{"formula": "In3GaSe3S", "sg": "No. 8", "case": "[001] axis strained uniaxially by +1.5%", "xc": "r2SCAN+D3(BJ)", "a-axis length [angstrom]": 16.67, "b-axis lattice constant [angstrom]": 3.896, "unit-cell parameter c [angstrom]": 6.889, "ρ_calc [g/cc]": 5.117, "average distance from each atom to its closest neighbor [angstrom]": 2.535, "minimum first-shell coordination distance d_min of Se [angstrom]": 2.465}
{"formula": "Hf2ZrTi3N6", "sg": "C2/m", "xc": "r²SCAN", "a-axis length [angstrom]": 5.411, "b-axis lattice constant [angstrom]": 9.373, "unit-cell parameter c [angstrom]": 5.361, "ρ_calc [g/cc]": 8.766, "average distance from each atom to its closest neighbor [angstrom]": 2.170, "β angle of the conventional unit cell [degrees]": 109.7}
{"formula": "NaScCdF6", "sg": "No. 143", "xc": "HSE06", "a-axis length [angstrom]": 5.891, "unit-cell parameter c [angstrom]": 3.361, "ρ_calc [g/cc]": 4.838, "average distance from each atom to its closest neighbor [angstrom]": 2.215}
{"formula": "Au2Ag8InSb", "sg": "No. 12", "xc": "r²SCAN", "remark": "doubtful: the k-mesh, or the interpolation on it, may be too coarse", "a-axis length [angstrom]": 8.314, "b-axis lattice constant [angstrom]": 8.247, "unit-cell parameter c [angstrom]": 6.731}
{"formula": "YSc4", "sg": "No. 139", "xc": "PBEsol", "a-axis length [angstrom]": 3.296, "unit-cell parameter c [angstrom]": 22.98, "ρ_calc [g/cc]": 3.573, "average distance from each atom to its closest neighbor [angstrom]": 3.226}
{"formula": "RhPdCuAl", "sg": "F-43m", "xc": "r²SCAN", "a-axis length [angstrom]": 5.956, "ρ_calc [g/cc]": 9.426, "average distance from each atom to its closest neighbor [angstrom]": 2.579, "minimum first-shell coordination distance d_min of Cu [angstrom]": 2.579, "maximum distance from Cu to its first-shell neighbors [angstrom]": 2.579}
{"formula": "Ba2Cu2CoO2S2", "sg": "No. 139", "case": "under 3 GPa", "xc": "PBEsol", "a-axis length [angstrom]": 3.827, "unit-cell parameter c [angstrom]": 19.46, "ρ_calc [g/cc]": 6.486, "average distance from each atom to its closest neighbor [angstrom]": 2.279, "minimum first-shell coordination distance d_min of O [angstrom]": 1.914, "maximum distance from O to its first-shell neighbors [angstrom]": 1.914, "experiment": "Ba2Cu2CoO2S2 (I4/mmm) at ambient pressure: a = 4.064, c = 18.887 Å (298 K, time-of-flight neutron powder diffraction)"}
{"formula": "MoN2", "sg": "No. 194", "case": "under 5 GPa", "xc": "r²SCAN", "a-axis length [angstrom]": 2.898, "unit-cell parameter c [angstrom]": 7.706, "ρ_calc [g/cc]": 7.345, "average distance from each atom to its closest neighbor [angstrom]": 1.611, "minimum first-shell coordination distance d_min of Mo [angstrom]": 2.082, "maximum distance from Mo to its first-shell neighbors [angstrom]": 2.082}
{"formula": "K4AuCl3", "sg": "No. 221", "xc": "HSE06", "a-axis length [angstrom]": 6.481, "ρ_calc [g/cc]": 2.804, "average distance from each atom to its closest neighbor [angstrom]": 3.240}
{"formula": "HfCo2In", "sg": "Fm-3m", "xc": "r²SCAN", "a-axis length [angstrom]": 6.212, "ρ_calc [g/cc]": 11.39, "average distance from each atom to its closest neighbor [angstrom]": 2.690}
{"formula": "Ag3AsSe4", "sg": "No. 215", "xc": "r²SCAN", "a-axis length [angstrom]": 5.938, "ρ_calc [g/cc]": 5.666, "average distance from each atom to its closest neighbor [angstrom]": 2.485}
{"formula": "Pt5In", "sg": "P2/m", "xc": "r²SCAN", "a-axis length [angstrom]": 4.027, "b-axis lattice constant [angstrom]": 3.960, "unit-cell parameter c [angstrom]": 6.309, "ρ_calc [g/cc]": 18.98, "average distance from each atom to its closest neighbor [angstrom]": 2.788, "average distance from In to its 12 nearest neighbors [angstrom]": 2.827}
{"formula": "Ta2CoAl3", "sg": "No. 166", "case": "under 10 GPa", "xc": "r²SCAN", "a-axis length [angstrom]": 4.977, "unit-cell parameter c [angstrom]": 11.61, "ρ_calc [g/cc]": 10.04, "average distance from each atom to its closest neighbor [angstrom]": 2.552, "minimum first-shell coordination distance d_min of Ta [angstrom]": 2.834, "maximum distance from Ta to its first-shell neighbors [angstrom]": 3.047}
{"formula": "Cd4S2SeTe", "sg": "No. 121", "xc": "r²SCAN", "a-axis length [angstrom]": 6.118, "unit-cell parameter c [angstrom]": 12.19, "ρ_calc [g/cc]": 5.246, "average distance from each atom to its closest neighbor [angstrom]": 2.612}
{"formula": "wurtzite AlN", "sg": "P63mc", "case": "-0.8% biaxial strain in the (11-20) plane", "xc": "r²SCAN", "a-axis length [angstrom]": 3.090, "unit-cell parameter c [angstrom]": 4.935, "ρ_calc [g/cc]": 3.314, "average distance from each atom to its closest neighbor [angstrom]": 1.878, "minimum first-shell coordination distance d_min of Al [angstrom]": 1.878, "maximum distance from Al to its first-shell neighbors [angstrom]": 1.890, "experiment": "unstrained AlN (P63mc): density 3.3 g/cm³ (ceramic, 99% purity); unstrained AlN (wurtzite, P63mc): a = 3.112, c = 4.981 Å"}
{"formula": "In3Al2GaSb6", "sg": "No. 157", "case": "-0.75% biaxial strain parallel to (0001)", "xc": "r²SCAN", "a-axis length [angstrom]": 7.699, "unit-cell parameter c [angstrom]": 7.424, "ρ_calc [g/cc]": 5.223, "average distance from each atom to its closest neighbor [angstrom]": 2.703, "minimum first-shell coordination distance d_min of Al [angstrom]": 2.673, "maximum distance from Al to its first-shell neighbors [angstrom]": 2.708}
{"formula": "MoRu4Co", "sg": "R3", "case": "+1.6% biaxial strain in the (0001) plane", "xc": "r²SCAN", "a-axis length [angstrom]": 4.735, "unit-cell parameter c [angstrom]": 12.59, "ρ_calc [g/cc]": 11.39, "average distance from each atom to its closest neighbor [angstrom]": 2.601, "minimum first-shell coordination distance d_min of Co [angstrom]": 2.595, "maximum distance from Co to its first-shell neighbors [angstrom]": 2.734}
{"formula": "HgSe", "sg": "Pnma", "case": "-0.75% biaxial strain in the (100) plane", "xc": "r2SCAN+D3(BJ)", "a-axis length [angstrom]": 8.475, "b-axis lattice constant [angstrom]": 4.131, "unit-cell parameter c [angstrom]": 6.273, "ρ_calc [g/cc]": 8.456, "average distance from each atom to its closest neighbor [angstrom]": 2.562, "minimum first-shell coordination distance d_min of Se [angstrom]": 2.562, "experiment": "unstrained HgSe (tiemannite, F-43m): density 8.266 g/cm³"}
{"formula": "TiCoPtGa", "sg": "No. 119", "xc": "r²SCAN", "a-axis length [angstrom]": 3.880, "unit-cell parameter c [angstrom]": 7.193, "ρ_calc [g/cc]": 11.39, "average distance from each atom to its closest neighbor [angstrom]": 2.645, "minimum first-shell coordination distance d_min of Ga [angstrom]": 2.645, "maximum distance from Ga to its first-shell neighbors [angstrom]": 2.744}
{"formula": "CsRbAu2Te2Se4", "sg": "No. 5", "case": "[100] axis strained uniaxially by -0.5%", "xc": "r²SCAN", "a-axis length [angstrom]": 6.871, "b-axis lattice constant [angstrom]": 12.94, "unit-cell parameter c [angstrom]": 7.912, "ρ_calc [g/cc]": 5.744, "average distance from each atom to its closest neighbor [angstrom]": 2.681, "minimum first-shell coordination distance d_min of Rb [angstrom]": 3.522}
{"formula": "LaLuScAg3", "sg": "I4/mmm", "xc": "r²SCAN", "a-axis length [angstrom]": 5.005, "unit-cell parameter c [angstrom]": 22.02, "ρ_calc [g/cc]": 8.217, "average distance from each atom to its closest neighbor [angstrom]": 3.026}
{"formula": "Pb2MgSSe2", "sg": "No. 44", "xc": "PBEsol", "a-axis length [angstrom]": 4.069, "b-axis lattice constant [angstrom]": 5.895, "unit-cell parameter c [angstrom]": 12.44, "ρ_calc [g/cc]": 6.997, "average distance from each atom to its closest neighbor [angstrom]": 2.817}
{"formula": "Cu3AsSe4", "sg": "No. 121", "xc": "r²SCAN", "a-axis length [angstrom]": 5.566, "unit-cell parameter c [angstrom]": 11.06, "ρ_calc [g/cc]": 5.638, "average distance from each atom to its closest neighbor [angstrom]": 2.393, "minimum first-shell coordination distance d_min of Se [angstrom]": 2.380, "maximum distance from Se to its first-shell neighbors [angstrom]": 2.456, "experiment": "a = 5.57, c = 10.957 Å (tetragonal, sphalerite-like), density 5.61 g/cm³"}
{"formula": "MgRuPdIn", "sg": "No. 216", "case": "-0.8% biaxial strain parallel to (111)", "xc": "r²SCAN", "a-axis length [angstrom]": 6.323, "ρ_calc [g/cc]": 9.110, "average distance from each atom to its closest neighbor [angstrom]": 2.729, "minimum first-shell coordination distance d_min of In [angstrom]": 2.731, "maximum distance from In to its first-shell neighbors [angstrom]": 2.758, "strain perpendicular to the (111) plane [%]": 0.516}
{"formula": "In2PBi", "sg": "No. 122", "xc": "r²SCAN", "a-axis length [angstrom]": 6.341, "unit-cell parameter c [angstrom]": 12.50, "ρ_calc [g/cc]": 6.207, "average distance from each atom to its closest neighbor [angstrom]": 2.663}
{"formula": "MgTiIr2", "sg": "No. 225", "xc": "r²SCAN", "a-axis length [angstrom]": 6.156, "ρ_calc [g/cc]": 13.00, "average distance from each atom to its closest neighbor [angstrom]": 2.666}
{"formula": "MoPt2Cu", "sg": "No. 47", "xc": "r²SCAN", "a-axis length [angstrom]": 2.749, "b-axis lattice constant [angstrom]": 3.865, "unit-cell parameter c [angstrom]": 5.410, "ρ_calc [g/cc]": 15.88, "average distance from each atom to its closest neighbor [angstrom]": 2.700}
{"formula": "Mg2Zn3Se4Te", "sg": "R3m", "case": "-3.6% uniaxial strain along [1-100]", "xc": "HSE06", "a-axis length [angstrom]": 4.062, "unit-cell parameter c [angstrom]": 51.82, "ρ_calc [g/cc]": 4.518, "average distance from each atom to its closest neighbor [angstrom]": 2.507, "minimum first-shell coordination distance d_min of Se [angstrom]": 2.463, "maximum distance from Se to its first-shell neighbors [angstrom]": 2.574}
{"formula": "Y2Fe4Si3Ge", "sg": "No. 38", "xc": "r²SCAN", "a-axis length [angstrom]": 5.611, "b-axis lattice constant [angstrom]": 5.609, "unit-cell parameter c [angstrom]": 9.526, "ρ_calc [g/cc]": 6.183, "average distance from each atom to its closest neighbor [angstrom]": 2.410, "minimum first-shell coordination distance d_min of Si [angstrom]": 2.234}
{"formula": "GaP", "sg": "No. 194", "case": "under 2 GPa", "xc": "r²SCAN", "a-axis length [angstrom]": 3.575, "unit-cell parameter c [angstrom]": 5.992, "ρ_calc [g/cc]": 5.042, "average distance from each atom to its closest neighbor [angstrom]": 2.550, "average distance from the Ga site to its 6 nearest neighbors [angstrom]": 2.550, "experiment": "GaP (cubic -43m, F-43m) at ambient pressure: density 4130 kg/m³, or 4.13 g/cm³"}
{"formula": "β-BeO", "case": "[001] axis strained uniaxially by +0.5%", "xc": "r²SCAN", "a-axis length [angstrom]": 4.607, "unit-cell parameter c [angstrom]": 2.699, "ρ_calc [g/cc]": 2.901, "average distance from each atom to its closest neighbor [angstrom]": 1.618, "minimum first-shell coordination distance d_min of Be [angstrom]": 1.618, "maximum distance from Be to its first-shell neighbors [angstrom]": 1.674, "experiment": "unstrained BeO (beta, tetragonal, P42/mnm): density 2.69 g/cm³; unstrained BeO (β, P42/mnm): a = 4.75, c = 2.74 Å"}
{"formula": "Ta7Mo", "sg": "No. 65", "xc": "r²SCAN", "a-axis length [angstrom]": 6.582, "b-axis lattice constant [angstrom]": 13.15, "unit-cell parameter c [angstrom]": 3.273, "ρ_calc [g/cc]": 15.98, "average distance from each atom to its closest neighbor [angstrom]": 2.816}